MoWTe$_{4}$ (C2/m), uniaxial ε_[010] = +3.6%, ε$_{⊥}$ = 0 / DFT-LDA (remark: doubtful) / m$_{e}$* 0.61 mₑ
InGa$_{3}$SeS$_{3}$ (P3m1), uniaxial strain ε = -1% along [0001] / PBE+D3(BJ) / lowest zone-center optical phonon frequency (negative if imaginary) 22.82 cm-1
SnO$_{2}$ (P4$_{2}$/nmc) / GGA-PBE / cell volume per atom 11.8 A^3/atom [measured: SnO2 (P42/mnm): volume = 11.91 Å³/atom (diffraction)]
Sn$_{2}$AlTaO$_{6}$ (P4/mmm) / MACE-MPA-0 (machine-learned potential) / lowest zone-center optical phonon frequency (negative if imaginary) -147.5 cm-1
Pt$_{3}$Cd$_{4}$ (C2/m), biaxial ε$_{∥}$ = -1.5%, (001) plane / GGA-PBE / longest Pt–X distance (X = first-shell neighbor) 2.866 angstrom / ε$_{⊥}$ (normal to the (001) plane) 1.688 %
NaCrTeS4 (P2/m) / PET-OMat-S (machine-learned potential) (remark: without LO-TO splitting) / ω$_{max}$(Γ) 323 cm-1
GaAl2BN4 (P3m1) / GGA-PBEsol / cell volume per atom 9.6 A^3/atom
MgLa$_{4}$P$_{4}$O (P$\bar{4}$3m) / HSE03 / calculated E$_{g}$ 0.48 eV
Mo$_{4}$SeS$_{7}$ (Cm), biaxial ε$_{∥}$ = +1.5%, (001) plane / GFN1-xTB (tight binding) (remark: doubtful: it relaxed to a cell whose proportions differ from the given one's by over 8%) / m$_{e}$* 0.81 mₑ
In$_{2}$GaAl$_{2}$Sb$_{5}$ (Cm) / PBE+D3(BJ) / calculated minimum direct band gap 0.406 eV
MnO (P42/mmc) / GGA-PBEsol (remark: not the ground state) / cell volume per atom 10.8 A^3/atom [measured: MnO (Fm-3m): volume = 10.97 Å³/atom (diffraction)]
Li$_{2}$Fe$_{3}$TeO$_{8}$ (P6$_{3}$mc) / GGA-PBE / net magnetization 0.94 Bohr magnetons per atom
Al$_{3}$AsSb$_{2}$ (Imm2), biaxial ε$_{∥}$ = +2.4%, (001) plane / DFT-LDA / a-axis lattice constant 4.325 angstrom / b 12.96 angstrom / lattice constant c 5.805 angstrom / theoretical density 4.077 g/cm3 / mean nearest-neighbor separation 2.539 angstrom / minimum first-shell distance around Sb 2.652 angstrom
Sn3N4 (I-43d) / MACE-MPA-0 (machine-learned potential) / Vickers hardness predicted by an empirical model 5.987 GPa [measured: Sn3N4 (Fd-3m): Vickers hardness = 11 GPa (load 1 N)]
TaNbO$_{5}$ (I4mm) / GGA-PBE / cell volume per atom 19.2 A^3/atom
AgCuBr$_{2}$ (P$\bar{4}$m2) / PBE+D4 / calculated minimum direct band gap 0.630 eV